First-principles data

Q: What does RPBE give for NaYS2 in R-3m?
A: The volume is 24 Å3/atom.
In the lab, NaYS2 (R-3m) shows a volume of 22.49 Å³/atom (302 K, diffraction).

Q: What does DFT (PBEsol) give for Mn3Ga in Pm-3n?
A: The a-axis lattice constant is 4.460 Å, the ρ_calc is 8.783 g cm⁻³ and the mean NN distance is 2.296 Å.
As measured, Mn3Ga (tetragonal, I4/mmm) has a density of 7184 kg/m³ (300 K, from X-ray cell).

Task: estimate the PET-OMat-S+D3(BJ) (machine-learned potential) result for PbSnCl6 in R3.
Answer: C44 5.22 GPa and Poisson's ratio (Hill) 0.318

Task: estimate the DFT (PBE) result for CoNiAl2 in P4/mmm (at 1.5 GPa) (remark: without LO-TO splitting).
Answer: highest phonon wavenumber at q = 0 (without LO–TO splitting) 374 cm⁻¹

Task: estimate the DFT-LDA result for CuAu-I ordered In0.5Ga0.5As in P-4m2.
Answer: volume 25 Å3/atom

Task: estimate the PBE+D3(BJ) result for MgB2Br8 in P-3m1 (at 2 GPa).
Answer: volume 25 Å3/atom

Q: What does rev-vdW-DF2 give for orthorhombic Al3B5N8 in Pmm2?
A: The volume is 10 Å3/atom.

Q: What does SevenNet-l3i5 (machine-learned potential) give for Zr2Al3C4 in P63/mmc?
A: The volume is 12 Å3/atom.

Task: estimate the PET-OMAD-S (machine-learned potential) result for SnGe in F-43m.
Answer: formation energy 0.0 eV/atom

Q: What does RPBE give for hexagonal Hf5ZrN6 in P-6m2?
A: The density of states within about 0.4 eV of the Fermi energy is 0.243 states/eV per atom.

Task: estimate the r2SCAN meta-GGA result for rhombohedral TiVC2 in R-3m ((11-20) plane strained biaxially by -1%).
Answer: volume 9 Å3/atom

Q: What does r2SCAN meta-GGA give for monoclinic potassium chlorostannate in P2_1/c (+2.4% equibiaxial strain in (010), other strain components zero)?
A: The electron band mass is 0.85 m₀.